DFT results

crystal	symmetry	system	functional	cell volume per atom [Å^3/atom]	measured
iron aluminum germanide Fe2AlGe	#123	-	DFT (PBEsol)	11.3	-
magnesium chromium oxide MgCrO4	#63	-	AM05	12.5	volume 11.78 Å³/atom (diffraction)
rock-salt ZrC	Fm-3m	-2% uniaxial strain along [111]	DFT (PBEsol)	12.6	unstrained ZrC (Fm-3m): volume 12.98 Å³/atom (298 K, diffraction)
NiPd5In2Sn4 intermetallic	#71	-	r2SCAN meta-GGA	19.9	-
Ca2Mg2AsSe2Cl	#44	-	r2SCAN+rVV10	23.3	-
calcium lead selenide CaPb3Se4	#65	-	HSE06 hybrid DFT	28.7	-
indium oxide In2O3	#12	under uniaxial strain of -3% in the [100] direction	PBE0	12.1	unstrained In2O3 (R-3c): volume 12.61 Å³/atom (diffraction)
W3VSi2C6	#156	P = 2.5 GPa	PET-MAD-S 1.6 (machine-learned potential)	11.5	-
Sr2MgAu intermetallic	#160	-	DFT-LDA	34.3	-
MgHgSnPbP4	#82	-	PET-MAD-S 1.6 (machine-learned potential)	26.0	-
TiPtAl intermetallic	#194	under uniaxial strain of +1.2% in the [11-20] direction	PET-MAD-S 1.6 (machine-learned potential)	15.3	-
ordered ZnSe0.4Te0.6	#160	-	AM05	26.7	-